Simulation summary

rutile MoO2 (#136), +3.6% uniaxial strain along [001] by DFT-r2SCAN → largest single-site spin moment (m_max) 1.871 μB
Mn6TeSe5 (#155) by DFT-PBEsol → largest single-site spin moment (m_max) 4.436 μB
TiEuO2S (#123) by DFT-PBEsol → largest single-site spin moment (m_max) 6.490 μB
Gd2ReC2 (Pnma) by PBE+U → largest single-site spin moment (m_max) 6.930 μB
CrLiS2 (#12), +0.8% biaxial strain in the (001) plane by DFT-PBEsol → largest single-site spin moment (m_max) 2.674 μB, ΔE vs. the undeformed cell 0.859 meV/atom, direction-averaged in-plane stress σip (positive for tension) 1.295 GPa [experiment: unstrained CrLiS2 (P-3m1): ordered moment 2.26 μB (powder, for Cr, neutron diffraction)]
FeNiO2 (C2/m) by DFT-r2SCAN → largest single-site spin moment (m_max) 3.491 μB
FeMn2Te3 (#167), +3% biaxial strain in the (0001) plane by DFT-PBEsol → largest single-site spin moment (m_max) 3.247 μB, direction-averaged in-plane stress σip (positive for tension) 3.226 GPa
VBrCl (#8), at 2 GPa by r²SCAN+D3(BJ) (remark: doubtful: differences from other cells or methods may come from unequal k-meshes, smearings or other settings) → largest single-site spin moment (m_max) 2.389 μB
Mo4GaSe8 (F-43m), +1% biaxial strain in the (111) plane by DFT-PBEsol (remark: doubtful: the cells may differ in a second way, such as a distortion that only some of them made, so their differences needn't come from the stated change) → largest single-site spin moment (m_max) 0.165 μB, ΔE vs. the undeformed cell -2.691 meV/atom, direction-averaged in-plane stress σip (positive for tension) 0.661 GPa, near-Fermi-level density of states (DOS, window half-width ≈ 0.4 eV) 0.349 states/eV per atom
Sn4Ni6YGe2 (#191) by DFT-PBE → largest single-site spin moment (m_max) 0.000 μB
MnZr2Si4 (#63) by DFT-PBE → largest single-site spin moment (m_max) 2.050 μB
NiYBO4 (#62) by DFT-r2SCAN → largest single-site spin moment (m_max) 1.710 μB
LiCuO2 (R-3m) by LDA (VWN) (remark: not the ground state) → largest single-site spin moment (m_max) 0.000 μB
CoCr3S4Br4, isolated sheet, +2.4% uniaxial strain along a shortest lattice vector, other dimensions held by PBE+U → largest single-site spin moment (m_max) 3.124 μB
CoCs2SiO4 (#36), spins ferromagnetic by DFT-HSE06 → largest single-site spin moment (m_max) 2.646 μB
elpasolite CrKRb2F6, on the lattice of Rb2AgCrF6 by DFT-r2SCAN → largest single-site spin moment (m_max) 2.848 μB
Ni3HgOF6 (#36) by PBE+U → largest single-site spin moment (m_max) 1.840 μB
SrGd2Rh8B6 (Fmmm) by PBE+U → largest single-site spin moment (m_max) 6.930 μB
FeCrLu2O6 (#14) by PBE+U → largest single-site spin moment (m_max) 4.270 μB
MnBr2 (#12), -0.8% biaxial strain in the (001) plane by DFT (LDA) → largest single-site spin moment (m_max) 4.731 μB [experiment: unstrained MnBr2 (CdI2 type, P-3m1): ordered moment 5 μB (for Mn)]
PbCoH3 (#63) by r²SCAN+rVV10 (remark: doubtful) → largest single-site spin moment (m_max) 1.018 μB
Co4Rh10Sr5Si10 (#69) by DFT-PBE → largest single-site spin moment (m_max) 0.000 μB
CoAgP2O7 (#4) by DFT-r2SCAN → largest single-site spin moment (m_max) 2.920 μB
MoMn2O6 (#136) by DFT-r2SCAN → largest single-site spin moment (m_max) 3.720 μB
SnFeCu2S4 (#42), +4.5% biaxial strain in the (100) plane by DFT (LDA) → largest single-site spin moment (m_max) 2.770 μB, ΔE vs. the undeformed cell 27.57 meV/atom, direction-averaged in-plane stress σip (positive for tension) 5.118 GPa
Bi2RuAlO6 (Fm-3m), at 4 GPa by DFT (LDA) (remark: doubtful) → largest single-site spin moment (m_max) 0.001 μB
Fe6TeSe5 (#146), at 8 GPa by DFT-PBE → largest single-site spin moment (m_max) 2.465 μB
FeTa2B2 (#127) by DFT-PBE → largest single-site spin moment (m_max) 1.650 μB
PrLaCl6 (#174), +1.6% biaxial strain in the (0001) plane by DFT-r2SCAN → largest single-site spin moment (m_max) 1.855 μB
Nb2CoFeO8 (#8) by DFT-r2SCAN → largest single-site spin moment (m_max) 4.060 μB
MgCr2O4 (Cmc21), +1% uniaxial strain along [001] by vdW-DF-C09 → largest single-site spin moment (m_max) 2.565 μB [experiment: unstrained MgCr2O4 (phase not stated): ordered moment 2.63 μB (for Cr, 4.2 K)]
MnSbTe3 (#12) by vdW-DF-C09 → largest single-site spin moment (m_max) 2.877 μB